First-principles data

Y4Al4O11 (Pm) by r²SCAN => powder SHG coefficient 5.01 pm/V, largest nonlinear optical coefficient d with fundamental and second harmonic polarised in the same direction 10.5 pm/V, Miller's delta 0.103 pm/V
BaGeSi3O9 (P-6c2), at 300 kelvin by r²SCAN => κ_lat (a axis) 3.2 W/m·K, κ_lat (b axis) 3.2 W/m·K, lattice thermal conductivity along the c axis 6.6 W/m·K
Bi2YO4Br (P4/mmm) by r2SCAN with spin–orbit coupling => S_undoped(900 K) with DOS scattering -881 μV/K
Pr3Si2O8Cl (C2/c) by r²SCAN => square root of the per-axis mean-square displacement (MSD) of Pr at 298 K 0.072 Å, square root of the per-axis mean-square displacement (MSD) of Si at 298 K 0.067 Å, square root of the per-axis mean-square displacement (MSD) of O at 298 K 0.086 Å, square root of the per-axis mean-square displacement (MSD) of Cl at 298 K 0.167 Å
CeCu2In (Fm-3m) by r²SCAN => mean Ce on-site force constant 136 N/m, mean Cu on-site force constant 39 N/m, mean In on-site force constant 81 N/m
ordered Mg0.25Hg0.5Cd0.25Te (I-42m), holes by HSE06 with spin–orbit coupling => max. power factor/τ (T = 300 K) 5.9 ×10¹⁰ W/(m K² s), max. power factor/τ (T = 600 K) 16 ×10¹⁰ W/(m K² s), max. power factor/τ (T = 900 K) 31 ×10¹⁰ W/(m K² s)
A-type Y2O3 (P-3m1), at 300 K by r²SCAN => κ_lat (a axis) 5.8 W/m·K, κ_lat (b axis) 5.8 W/m·K, lattice thermal conductivity along the c axis 5.9 W/m·K; vs lab value: Y2O3 (Ia-3): thermal conductivity 12.8 W/(m K) (295 K); Y2O3 (cubic, Ia-3): thermal conductivity 14 W/(m K) (polycrystal, 300 K)
CaLaAgTe3 (P21/m), at 300 K by r2SCAN+rVV10 => median speed of heat-carrying phonons along the highest-κ direction 1.2 km/s, median relaxation time of heat-carrying phonons along the highest-κ direction 7.3 ps
Ir2Ta5Ti (P-4m2) by r²SCAN => superconducting critical temperature Tc at μ* = 0.10 0.36 K, superconducting critical temperature Tc at μ* = 0.16 0.00 K
AlZnLa3S7 (P63) by r²SCAN => frequency of the most intense Raman mode 327 cm⁻¹, percent area of the most intense Raman band 23, absolute Raman scattering efficiency of the strongest line 330 ×10⁻⁹ per cm per sr, Raman efficiency summed over all modes 1500 ×10⁻⁹ per cm per sr, isotropic average of the electronic dielectric tensor 6.14
Ta4BTe8 (Pbam) by r2SCAN+rVV10 => RMS atomic displacement (Ta, a axis, 298 K) 0.078 Å, u_rms(Ta) along b at 298 K 0.069 Å, Ta c-axis RMS displacement at 298 K 0.075 Å, RMS atomic displacement (B, a axis, 298 K) 0.084 Å, u_rms(B) along b at 298 K 0.076 Å, B c-axis RMS displacement at 298 K 0.075 Å
BaCu2Te2O6Cl2 (P21) by r2SCAN and HSE06 (remark: signs depend on the cell's orientation) => piezoelectric modulus d14 -0.3 pC/N, piezoelectric modulus d16 4.8 pC/N, piezoelectric modulus d21 1.1 pC/N, piezoelectric modulus d22 0.4 pC/N, piezoelectric modulus d23 0.5 pC/N, piezoelectric modulus d25 0.5 pC/N